Simulation summary

In5Ga3N8 (P-4) was studied in PET-OMAD-S (machine-learned potential), where its heat of formation equals -0.21 eV atom⁻¹.
CdHg2SeTe2 (P3m1) was studied in PBE, where its elastic modulus C44 equals 11.51 GPa, its Poisson's ratio from the Hill-averaged bulk and shear moduli equals 0.341, its speed of sound (longitudinal, polycrystalline) equals 2.826 km s⁻¹, its polycrystalline transverse sound velocity equals 1.388 km s⁻¹ and its elastic Debye temperature θD equals 142.6 K.
CuSn7O8 (I4mm) was studied in LDA, where its heat of formation equals -1.42 eV atom⁻¹.
Within PET-OMat-S (machine-learned potential), HfAgGe (I4/mmm) is found to have a lowest zone-center optical phonon frequency (negative if imaginary) of 68.97 1/cm.
Cd3S2Se (P3m1) (-2% (0001) biaxial strain) was studied in PBE, where its V/N equals 26.7 Å³/atom.
Within r2SCAN, InGa3N2As2 (Pm) is found to have a mean density of states in a window of roughly ±0.2 eV centred on EF of 0.094 states/eV per atom.
FeCo2NiB4 (Amm2) (+2.4% axial strain in the [001] direction) was studied in PBEsol, where its mean density of states in a window of roughly ±0.2 eV centred on EF equals 0.402 states/eV per atom, its spin polarization near EF equals 7.71 %, its highest spin moment of any atom equals 0.462 μB, its elastic strain energy equals 5.543 meV/atom and its uniaxial stress (+ tensile, − compressive) equals 9.392 GPa.
Within GFN1-xTB (tight binding), InGaAlAs3 (P3m1) is found to have a modulus of rigidity (Hill average) of 17.51 GPa, an E_VRH of 47.90 GPa, an elastic modulus C11 of 92.34 GPa, an elastic modulus C12 of 45.93 GPa, an elastic modulus C13 of 42.66 GPa and an elastic modulus C33 of 96.85 GPa.
Measurements on HfSiO4 (I41/amd) find a highest zone-centre phonon of 1018 cm⁻¹ (Raman spectroscopy). HfSiO4 (Cmmm) was studied in PBE (remark: without LO-TO splitting), where its highest phonon wavenumber at q = 0 (without LO–TO splitting) equals 831 1/cm.
When unstrained Cs3Sb (phase not stated) is measured, the refractive index is 2.96 (at 532 nm). cubic Cs3Sb (Fm-3m) (-1.2% axial strain in the [110] direction) was studied in PBEsol (remark: doubtful), where its average ε∞ equals 8.159 and its mean long-wavelength refractive index equals 2.856.
In experiments on LiNbO3 (R3c), the formation enthalpy is -1338 kJ/mol. paraelectric LiNbO3 (R-3c) was studied in LDA (remark: doubtful: it includes the strain energy of another functional's geometry), where its heat of formation equals -2.89 eV atom⁻¹.
Within PET-OMat-S (machine-learned potential), orthorhombic CrB (+2% [010] uniaxial strain, lateral dimensions fixed) (remark: without LO-TO splitting) is found to have a highest phonon wavenumber at q = 0 (without LO–TO splitting) of 815 1/cm.
In2PAs (P3m1) was studied in PET-OMAD-S (machine-learned potential), where its V/N equals 26.8 Å³/atom.
Within PET-OMat-S+D3(BJ) (machine-learned potential), Mg3Zn5O8 (Cm) (-1.5% axial strain in the [100] direction) is found to have a V/N of 12.0 Å³/atom.
Within PBE, Ba2SiVS6 (P-3m1) is found to have a magnetic moment per atom of 0.10 Bohr magnetons per atom.
RbFe2Bi2 (I4/mmm) (spins antiparallel between neighbouring (001) planes) was studied in r2SCAN, where its theoretical VBM–CBM gap equals 0.00 eV.
Within PBE, MnTiAsBi (P3m1) is found to have a heat of formation of -0.22 eV atom⁻¹.
HfSi2O6 (C222) (-2.4% (100) biaxial strain) was studied in PBE, where its average in-plane stress (tensile positive) equals -3.329 GPa.
Within MACE-MPA-0 (machine-learned potential), SnGeSi3 (R3m) is found to have an elastic modulus C44 of 30.03 GPa, a Poisson's ratio from the Hill-averaged bulk and shear moduli of 0.300, a HV (empirical estimate) of 5.051 GPa, a speed of sound (longitudinal, polycrystalline) of 5.518 km s⁻¹, a polycrystalline transverse sound velocity of 2.947 km s⁻¹ and an elastic Debye temperature θD of 340.9 K.
In2AlPSb2 (I-4m2) was studied in optB88-vdW, where its bulk modulus K equals 46 GPa.
Experimentally, KBe2BO3F2 (R32) has an optical gap of 8.43 eV (UV absorption edge). Within HSE06@PBE, KBBF (KBe2BO3F2) (R32) is found to have a theoretical minimum direct energy gap of 7.780 eV.
Within RPBE, GeZnSnO4 (Pmma) (remark: doubtful: it includes the strain energy of another functional's geometry) is found to have a heat of formation of -1.13 eV atom⁻¹.
Within WC, RuMg (P4/mmm) is found to have a mean density of states in a window of roughly ±0.2 eV centred on EF of 1.395 states/eV per atom and an average electron speed at the Fermi level of 3.667 10⁵ m/s.
Within r2SCAN+SOC, K2PdAgF6 (Fm-3m) is found to have a mean density of states in a window of roughly ±0.2 eV centred on EF of 0.392 states/eV per atom.